First-principles data

TaMoSiC3 in P3m1 / TM / volume 12.3 A^3/atom
Sc1 Ti1 W4 in F-43m, cubic / r²SCAN+rVV10 / volume 17.6 A^3/atom
F4 Lu1 S4 Sc3 in I4mm, tetragonal, (110) in-plane biaxial strain of +0.75% / DFT-PBEsol / volume 13.9 A^3/atom
K4 Sb2 Zn1 in R-3m, rhombohedral, (10-10) in-plane biaxial strain of -1% / vdW-DF-cx / volume 41.5 A^3/atom
Ag5Y in P4/mmm / DFT-PBEsol / volume 18.8 A^3/atom
C2 Ge1 Sn1 in Cmmm, orthorhombic / SevenNet-l3i5 (machine-learned potential) / volume 14.6 A^3/atom
Ni1 Ta2 W1 in P4/mmm, tetragonal / DFT-HSE06 / volume 15.6 A^3/atom
Cs1 F6 Fe1 in R-3m, rhombohedral / DFT-PBEsol / volume 17.3 A^3/atom
Sn3Si5GeC3 in Cm, -3% biaxial strain in the (001) plane / r²SCAN+D3(BJ)-ATM / volume 17.2 A^3/atom
I2 K1 Tl1 in R3m, rhombohedral, [11-20] axis strained uniaxially by +3% / DFT-HSE06 / volume 46.1 A^3/atom
SiC (silicon carbide) in P4_2/mnm, tetragonal / MACE-MPA-0 (machine-learned potential) / volume 11.0 A^3/atom [measured: SiC (R3m): volume = 10.36 Å³/atom (diffraction)]
cubic perovskite strontium metasilicate, at 5 GPa / PBEsol+D3 / volume 9.5 A^3/atom [measured: SrSiO3 (C2/c) at ambient pressure: volume = 14.92 Å³/atom (293 K, diffraction)]